DFT results

[PBEsol+DMFT] PtNi₇ (P6̄m2, hexagonal), (0001) in-plane biaxial strain of -2.4%: largest lasting moment of a d shell in the paramagnet = 0.440 μB, largest instantaneous moment of a d shell = 1.049 μB, mass enhancement of the quasiparticles = 2.242
[MACE-MPA-0 (machine-learned potential)] As4Al2NSb5 (Pm) (remark: doubtful: it relaxed to a cell whose proportions differ from the given one's by over 8%; without LO-TO splitting): highest zone-center phonon frequency = 329 cm-1
[optPBE-vdW] D024 HfPd₃: volume = 16 Å³/atom; vs experiment: volume = 15.57 Å³/atom (diffraction)
[HSEsol] MgCd3SeTe3 (Amm2): calculated smallest direct gap = 1.411 eV
[DFT (PBEsol)] Zr₄Ti₄CuAg₃ (I4mm, tetragonal): formation energy = -0.1 eV/atom
[r2SCAN meta-GGA] HfCoGe (Pnma, orthorhombic), +1.5% strain along [010], no Poisson relaxation: calculated band gap = 0.0 eV
[DFT (PBEsol)] Ho₂CN₂O₂ (P3̄m1, trigonal), pressure: 20 GPa: lattice constant a = 3.514 Å, lattice constant c = 7.853 Å, density = 7.946 g/cm³, mean distance to the nearest neighbour = 1.738 Å, shortest distance from N to its first shell of neighbours = 1.219 Å, longest distance from N to its first shell of neighbours = 1.219 Å
[MS0] Mg₆SnO₈ (Fm3̄m, cubic), (001) in-plane biaxial strain of +0.75%: mean electron effective mass = 0.35 m_e
[r2SCAN+rVV10] TiMoSe2Te2 (P3m1): volume = 24 Å³/atom
[SevenNet-l3i5 (machine-learned potential)] Ba₃SrNb₂O₉ (P6₃/mmc, hexagonal), (0001) in-plane biaxial strain of +2%: energy relative to the unstrained cell = 6.576 meV/atom, mean in-plane stress, positive in tension = 2.984 GPa
[mBJ] KCO₂H (Cmcm, orthorhombic), (100) in-plane biaxial strain of +2%: onset of strong absorption (10 per μm) = 7.373 eV, reflectance at 589 nm = 2.780 %, refractive index at 589 nm = 1.400, extinction coefficient at 589 nm = 0.000, refractive index at 193 nm = 1.555, extinction coefficient at 193 nm = 0.000
[SevenNet-l3i5 (machine-learned potential)] MnCu₁₄Al (P4/mmm, tetragonal): volume = 12 Å³/atom
[r2SCAN meta-GGA] Ti4ZnRh (P4/nmm), +0.75% uniaxial strain along [110]: lattice constant a = 3.057 Å, lattice constant c = 20.18 Å, density = 6.335 g/cm³, mean distance to the nearest neighbour = 2.705 Å, shortest distance from Ti to its first shell of neighbours = 2.673 Å, longest distance from Ti to its first shell of neighbours = 3.496 Å
[vdW-DF3-opt2] TiPtPb (F4̄3m, cubic): bulk modulus = 131 GPa
[r2SCAN meta-GGA] Ag2SnSSe2 (Cmc21) (remark: doubtful: the gap is so narrow that the bands may be inverted): mean electron effective mass = 0.06 m_e
[r2SCAN meta-GGA] HfTiZr₂O₂ (P1, triclinic), pressure: 6 GPa: volume = 14 Å³/atom
[PET-OMat-S (machine-learned potential)] Cu₄GeTe₅ (R3̄m, rhombohedral): volume = 22 Å³/atom
[r2SCAN+SOC] ordered TiIn₀.₅Al₀.₅ (P4/mmm, tetragonal), (100) in-plane biaxial strain of +1.6%: calculated band gap = 0.0 eV
[HSE06 hybrid DFT] Co3CuNi4 (Cm), -3% biaxial strain in the (001) plane: density of states within about 0.2 eV of the Fermi level = 0.222 states/eV per atom, spin polarisation near the Fermi level = -10.58 %, largest spin moment on one atom = 2.174 μB
[r2SCAN meta-GGA] Ti5NbIr6 (Immm), on the lattice of Ti5NbCo6: bulk modulus = 455 GPa
[SevenNet-l3i5 (machine-learned potential)] TaRu₄NiAl₂ (R3̄m, rhombohedral) (remark: without LO-TO splitting): highest zone-center phonon frequency = 295 cm-1
[DFT (PBEsol)] Cs2CdGeO4 (I-4): lowest optical phonon at the zone centre (negative if imaginary) = 51.64 cm⁻¹, mean electronic relative permittivity = 3.656, long-wavelength refractive index (mean over directions) = 1.912, birefringence (extraordinary less ordinary index) = -0.043
[SevenNet-l3i5 (machine-learned potential)] NiCoAl₂ (P4/mmm, tetragonal): formation energy = -0.7 eV/atom
[r2SCAN meta-GGA] Hf₃ZrC₂Te₂ (P3m1, trigonal): formation energy = -1.0 eV/atom